Computed values

Compound  Space group  System  Method  Volume [Å³ per atom]  experiment
Au1 In1 Ni1  P6_3/mmc, No. 194  -  PET-OMat-S (machine-learned potential)  17.1  -
Fe2 O1 Se1  Cmmm, No. 65  (001) biaxial strain, ε = +1%  PBEsol  13.2  -
Cl2 K1 P1 Pb2  P-6m2, No. 187  -  r²SCAN  29.0  -
Ge1 Si3  Cmcm, No. 63  -  r²SCAN  20.7  -
Cr2 Mn1 Te4  C2/m, No. 12  -  PBEsol  22.5  -
Ag2PbGeSe4  I-4  -  RPBE  32.1  -
PbHgS2  R-3m  at 2 GPa  r²SCAN  23.0  -
WNi2Al  Fm-3m  at 8 GPa  EAM (force field)  13.1  -
Ba1 Br2 F2 Sr1  R-3m, No. 166  -  PET-MAD-S 1.6 (machine-learned potential)  28.6  -
L10 FePd  P4/mmm, No. 123  -  PBEsol  13.3  -
Co1 Ge1 Ni3 Si3  Pm, No. 6  under 1.5 GPa pressure  PBEsol  11.9  -
Ge1 Pd3 Pt3 Si2  Amm2, No. 38  (001) biaxial strain, ε = +2.4%  PET-OMat-S (machine-learned potential)  15.1  -
Al2 Bi1 La1 O6  I-42m, No. 121  -  SevenNet-l3i5 (machine-learned potential)  11.1  -
C6 Pb1 Si5  P3m1, No. 156  (0001) biaxial strain, ε = -2.4%  LDA  10.7  -
Mg6SeTe5  P3m1  -  MACE-MPA-0 (machine-learned potential)  33.2  -
Al2 In1 N5 Sc2  R-3m, No. 166  ordered R-3m structure with 0% unlike-atom pairs  PBEsol  10.3  -
As3 In5 N2  C2, No. 5  (001) biaxial strain, ε = -1%  PET-MAD-S 1.6 (machine-learned potential)  22.1  -
Ag4 Ca1 Cd1 La2  P4/mmm, No. 123  -  MACE-MPA-0 (machine-learned potential)  25.7  -
O6 Si2 Sn1  C2, No. 5  uniaxial strain ∥ [100]: +1%  PBE  15.0  -
Al1 N4 Sc3  R-3m, No. 166  -  PBEsol  10.5  -
C4 Nb2 Ta1 Ti1  P2/m, No. 10  uniaxial strain ∥ [010]: +1.2%  PET-MAD-S 1.6 (machine-learned potential)  11.0  -
HFeSe2  Cmcm  -  PBEsol  15.9  -
C1 Ge3 Si3 Sn1  Cm, No. 8  (100) biaxial strain, ε = +1.5%  PBEsol  20.2  -
Li1 Na1 Te1  P4/nmm, No. 129  -  PBE+SOC  25.3  Li1 Na1 Te1 (Pnma): volume 25.07 Å³/atom (diffraction)